Within MACE-MPA-0 (machine-learned potential), beta-LiAl (Fd3̄m, #227) ((111) biaxial strain, ε = +2%) is found to have an energy relative to the unstrained structure of 5.028 meV atom⁻¹ and a direction-averaged in-plane stress σip (positive for tension) of 2.432 GPa.
NbSn₃S₂Se₆ (P3m1, #156) was studied in PET-MAD-S 1.6 (machine-learned potential) (remark: doubtful: it includes the strain energy of another functional's geometry), where its E_form equals -0.5 eV/atom.
ordered Cd₀.₂₅Zn₀.₇₅O (Cm, #8) (-1% [100] uniaxial strain) was studied in DFT (PBE), where its lattice constant a equals 12.26 Å, its unit-cell parameter b equals 3.374 Å, its lattice constant c equals 5.858 Å, its volumetric mass density equals 5.750 g/cm³, its average distance from each atom to its closest neighbor equals 2.024 Å and its minimum first-shell distance around Zn equals 1.973 Å.
Within r2SCAN+D3(BJ), AlB₅N₄P₂ (Amm2, #38) (remark: doubtful: it includes the strain energy of another functional's geometry) is found to have an E_form of -0.5 eV/atom.
WMoSTe₃ (P3m1, #156) (under uniaxial strain of +2% in the [11̄00] direction, other dimensions fixed) was studied in HSE06@PBE, where its calculated min. direct gap equals 1.029 eV.
Within PET-OMat-S (machine-learned potential), AgCu7O4 (C2/m) (+1.5% biaxial strain in the (001) plane) is found to have a cell volume per atom of 14 Å^3/atom.
Within DFT (PBE), VMoP₂ (P3m1, #156) is found to have a cell volume per atom of 14 Å^3/atom.
Within DFT (PBEsol), HfTi₂N₃ (Immm, #71) is found to have an E_form of -1.9 eV/atom.
Within DFT (PBEsol), Li2Ga (P-62m) (remark: doubtful) is found to have an average distance from each atom to its closest neighbor of 2.618 Å, a lattice constant a of 7.886 Å and an average Li-site bond length (first coordination sphere) of 2.844 Å.
Within rigid-ion Morse (force field), alpha-cristobalite SiO₂ is found to have a cell volume per atom of 13 Å^3/atom. As measured, it has a volume of 14.11 Å³/atom (10 K, diffraction).
Within DFT (PBE), a sheet of Mo2SeS3 (remark: doubtful) is found to have a harmonic mean of the directional hole effective masses of 0.592 mₑ.
W₃ZrSi₅ (Cm, #8) was studied in DFT-LDA, where its density of states within about 0.2 eV of the Fermi energy equals 0.398 states/eV per atom.
Within DFT (PBEsol), Cu₂GaAlO₄ (P3̄m1, #164) is found to have a cell volume per atom of 10 Å^3/atom.
Within SevenNet-0+D3(BJ) (machine-learned potential), Hf2ZrS6 (P-3m1) is found to have a cell volume per atom of 22 Å^3/atom.
Within DFT (PBEsol), rock-salt LiBr (+5.4% shear, axes [001] and [110]) is found to have an energy relative to the unstrained structure of 3.568 meV atom⁻¹ and a τ of 1.067 GPa.
2H delafossite CuInO₂ was studied in HSE03, where its calculated bandgap energy equals 1.4 eV.
Within PBE+D3(BJ), MgCdNF (P3m1, #156) (at 6 GPa) is found to have a cell volume per atom of 14 Å^3/atom.
Within r2SCAN meta-GGA, GeSb2S2Te2 (Cm) is found to have a minimum first-shell distance around S of 2.330 Å and a longest S–X distance (X = first-shell neighbor) of 3.241 Å.
InGaAl2O6 (Cm) (+1% uniaxial strain along [100], other dimensions held) was studied in DFT (PBE), where its energy relative to the unstrained structure equals 0.532 meV atom⁻¹ and its uniaxial stress (tension positive) equals 1.877 GPa.
LiBe2SiGe (P4/nmm) (-0.5% biaxial strain in the (001) plane) was studied in DFT (PBE) (remark: doubtful), where its density of states within about 0.2 eV of the Fermi energy equals 0.212 states/eV per atom.
Within DFT-LDA, Na₂TaNbO₆ (P4/mmm, #123) (+2.4% [110] uniaxial strain) is found to have a mean ε_trans of -0.725 %.
Rb2PbCdI6 (P4/mmm) was studied in r2SCAN meta-GGA (remark: doubtful: it includes the strain energy of another functional's geometry), where its E_form equals -1.2 eV/atom.
Within DFT (PBEsol), YSc₅N₆ (Pmmm, #47) ((001) biaxial strain, ε = -0.8%) is found to have an energy relative to the unstrained structure of 2.337 meV atom⁻¹ and a direction-averaged in-plane stress σip (positive for tension) of -3.792 GPa.
CoNi₂Cu (R3m, #160) was studied in r2SCAN+rVV10, where its density of states within about 0.2 eV of the Fermi energy equals 0.985 states/eV per atom, its average vF equals 3.103 10⁵ m/s, its DOS spin polarization near EF equals -70.70 % and its maximum site-projected spin moment equals 1.951 μ_B.